{"compound": "TiRhAl2", "space_group": "P-6m2", "method": "PBEsol", "DOS within ~0.2 eV of E_F [states/eV per atom]": 0.813, "average Fermi velocity [10⁵ m/s]": 3.347, "Voigt–Reuss–Hill shear modulus [GPa]": 75.61, "polycrystalline Young's modulus (Hill) [GPa]": 191.8, "elastic stiffness constant C11 [GPa]": 205.3, "elastic stiffness constant C12 [GPa]": 80.09}
{"compound": "layered RhLiO2", "space_group": "R-3m, No. 166", "method": "PBEsol", "min. optical phonon freq. at Γ (imag. as negative) [cm^-1]": 147.8, "relative permittivity ε_r (electronic contribution, averaged over directions)": 7.447, "orientationally averaged refractive index in the long-wavelength limit": 2.729}
{"compound": "HgNa2O2", "space_group": "I4/mmm, No. 139", "method": "PBEsol", "formation energy from the elements [eV atom⁻¹]": -1.11}
{"compound": "LiBPbO4", "space_group": "I-4, No. 82", "system": "fixed LiBGeO4 cell", "method": "PET-OMat-S (machine-learned potential)", "min. optical phonon freq. at Γ (imag. as negative) [cm^-1]": 146.6}
{"compound": "TaRuCo2", "space_group": "P4/mmm", "method": "SevenNet-l3i5 (machine-learned potential)", "elastic stiffness constant C44 [GPa]": 59.62, "Hill-averaged Poisson ratio": 0.403, "aggregate compressional wave velocity V_P [km s⁻¹]": 4.738, "S-wave velocity of the polycrystalline material [km s⁻¹]": 1.911, "θ_D from elastic constants [K]": 272.6}
{"compound": "fcc Ir", "space_group": "Fm-3m, No. 225", "system": "-1.5% biaxial strain parallel to (001)", "method": "GFN1-xTB (tight binding)", "volume [A^3/atom]": 15.0, "experimental value": "unstrained Ir (Fm-3m): volume = 14.15 Å³/atom (diffraction)"}
{"compound": "Be", "space_group": "P6_3/mmc, No. 194", "system": "uniaxial ε_[0001] = +2.4%, ε_⊥ = 0", "method": "PBEsol", "remark": "doubtful", "ab-plane electron-phonon resistivity at 300 K [μΩ cm]": 3.486, "e-ph coupling constant": 0.161, "experimental value": "unstrained Be (P63/mmc): resistivity = 3.21 μΩ cm (in the basal plane, 293 K, critical evaluation of published data), electron–phonon coupling constant = 0.24 (empirical value)"}
{"compound": "zinc blende GaSb", "system": "+0.75% biaxial strain parallel to (110)", "method": "PET-OMAD-S (machine-learned potential)", "strain energy per atom [meV/atom]": 0.945, "mean in-plane stress σ_∥ (positive = tensile) [GPa]": 0.715}
{"compound": "3C-SiC", "space_group": "F-43m, No. 216", "method": "LDA", "volume [A^3/atom]": 10.1, "experimental value": "volume = 10.35 Å³/atom (diffraction)"}
{"compound": "AlMo2Ti", "space_group": "P4/mmm, No. 123", "method": "r²SCAN", "electron-phonon resistivity at 300 K [μΩ cm]": 19.0}
{"compound": "AlCuAg", "space_group": "F-43m, No. 216", "method": "PBEsol", "remark": "doubtful", "electron-phonon resistivity at 300 K [μΩ cm]": 6.0}
{"compound": "GaYN2", "space_group": "P-4m2, No. 115", "system": "-3% (001) biaxial strain, out-of-plane dimension fixed", "method": "r²SCAN", "hole conductivity effective mass (directional harmonic mean) [m0]": 1.257, "strain energy per atom [meV/atom]": 28.70, "mean in-plane stress σ_∥ (positive = tensile) [GPa]": -10.65}
{"compound": "Co2LaB2", "space_group": "I4/mmm, No. 139", "method": "PBEsol", "a-axis lattice constant [Å]": 3.558, "c lattice constant [Å]": 10.13, "calculated density [g/cm3]": 7.212, "average nearest-neighbour interatomic distance [Å]": 2.183, "experimental value": "a = 3.61, c = 10.2 Å (ThCr2Si2 type, polycrystal, powder X-ray diffraction)"}
{"compound": "Ga3BAs4", "space_group": "P-43m, No. 215", "method": "PBEsol", "volume [A^3/atom]": 20.2}
{"compound": "hcp Re", "system": "-1.5% biaxial strain parallel to (10-10)", "method": "PBEsol", "remark": "doubtful", "average Fermi velocity [10⁵ m/s]": 4.978}
{"compound": "GaIn2AsSb2", "space_group": "I-4m2, No. 119", "system": "fixed In2AlAsSb2 cell", "method": "r²SCAN", "average nearest-neighbour interatomic distance [Å]": 2.677, "avg. NN distance at the Ga site (4 neighbors) [Å]": 2.679}
{"compound": "CaF2-type Ga2Pt", "system": "+2% (110) biaxial strain, out-of-plane dimension fixed", "method": "PBEsol", "remark": "doubtful", "strain energy per atom [meV/atom]": 11.72}
{"compound": "NbHfC2", "space_group": "P4/mmm, No. 123", "method": "PET-MAD-S 1.6 (machine-learned potential)", "bulk elastic modulus [GPa]": 252}
{"compound": "BaAu5", "space_group": "P6/mmm", "method": "PBE", "formation energy from the elements [eV atom⁻¹]": -0.46}
{"compound": "L12 MgAg3", "method": "PBEsol", "average Fermi velocity [10⁵ m/s]": 12.61, "isotropically averaged Drude plasma energy [eV]": 8.647, "orientation-averaged ρλ product [10⁻¹⁶ Ω m²]": 8.595}
{"compound": "Al4PAs3", "space_group": "R3m", "method": "PET-OMat-S (machine-learned potential)", "formation energy from the elements [eV atom⁻¹]": -0.51}
{"compound": "C15 Al2Sc", "space_group": "Fd-3m, No. 227", "method": "PET-OMAD-S (machine-learned potential)", "bulk elastic modulus [GPa]": 80}
{"compound": "alpha-GeTe", "space_group": "R3m", "method": "PBEsol", "elastic stiffness constant C33 [GPa]": 56.54, "elastic stiffness constant C44 [GPa]": 41.00, "Hill-averaged Poisson ratio": 0.197, "aggregate compressional wave velocity V_P [km s⁻¹]": 3.731, "S-wave velocity of the polycrystalline material [km s⁻¹]": 2.293, "θ_D from elastic constants [K]": 253.8, "experimental value": "Poisson's ratio = 0.27 (resonant ultrasound spectroscopy at room temperature), longitudinal speed of sound = 2.98 km/s (polycrystal, 300 K, resonant ultrasound), transverse speed of sound = 1.8 km/s (polycrystal, resonant ultrasound spectroscopy), Debye temperature = 166 K (calorimetric, low-temperature limit)"}
{"compound": "AlC2", "space_group": "P6/mmm", "system": "on the lattice of AlB2", "method": "PBEsol", "DOS within ~0.2 eV of E_F [states/eV per atom]": 0.428, "average Fermi velocity [10⁵ m/s]": 8.592, "isotropically averaged Drude plasma energy [eV]": 11.87, "ab-plane unscreened plasma frequency [eV]": 13.19, "Drude plasma frequency for light polarized along c [eV]": 8.653, "orientation-averaged ρλ product [10⁻¹⁶ Ω m²]": 3.825}